Computed values

Hf₆HgBi₂ (P-62m, No. 189) / r2SCAN+rVV10 / electronic density of states near the Fermi level (within about 0.2 eV): 0.498 states/eV per atom
NiFeCo6 (Cmmm) / DFT (PBEsol) / lowest Γ-point phonon frequency excluding acoustic modes (imaginary reported as negative): 125.7 cm-1
CuS₂C₂O₆H₆ (P-1, No. 2) / rev-vdW-DF2 (remark: doubtful) / CBM effective mass: 3.77 m0
KRuO₃ (P2₁/c, No. 14), (001) in-plane biaxial strain of +0.5% / hybrid DFT (HSE06) / calculated energy band gap: 2.34 eV
Ti2Fe (Fd-3m) / DFT (PBEsol) / electronic density of states near the Fermi level (within about 0.4 eV): 1.149 states/eV per atom
Fe₅Co₂Ni (R3m, No. 160) / DFT (PBEsol) / E_f: 0.04 eV per atom
La₂Pt₈P (Amm2, No. 38), +2.4% uniaxial strain parallel to [100] / DFT (r2SCAN) / longest center-to-vertex distance in the P coordination polyhedron: 2.477 Å / mean strain normal to the load axis: -0.753 %
SbB₃P₃As (Cm, No. 8) / DFT (PBEsol) / volume: 16.1 Å³/atom
C₆H₁₁NO₂ (P-1, No. 2), +1.5% uniaxial strain parallel to [010] / HSE06+D3(BJ) (remark: doubtful: a label or description may not fit the structure that was computed) / calculated min. direct gap: 6.604 eV / orientationally averaged effective hole mass (harmonic average): 3.653 m0
C6H2F4 (P21/c), at 2 GPa / PET-OMat-S+D3(BJ) (machine-learned potential) / volume: 10.2 Å³/atom; vs measured: C6H2F4 (P21/c) at ambient pressure: volume 11.81 Å³/atom (173 K, diffraction)
Ba2NiLi3Si2 (P3m1) / DFT (PBEsol) / electronic density of states near the Fermi level (within about 0.2 eV): 0.456 states/eV per atom / G_H: 16.10 GPa / polycrystalline Young's modulus (Hill): 42.49 GPa / elastic stiffness coefficient c11: 91.47 GPa / elastic stiffness coefficient c12: 28.70 GPa / elastic stiffness coefficient c13: 12.83 GPa
In₂GaAlN₄ (Amm2, No. 38), +0.5% uniaxial strain parallel to [100] / DFT (r2SCAN) / threshold energy for strong absorption (10 per micrometer): 2.813 eV / power reflection coefficient at 589 nm: 19.45 % / 589 nm refractive index: 2.538 / 589 nm extinction coefficient: 0.293 / 193 nm refractive index: 2.390 / 193 nm extinction coefficient: 1.213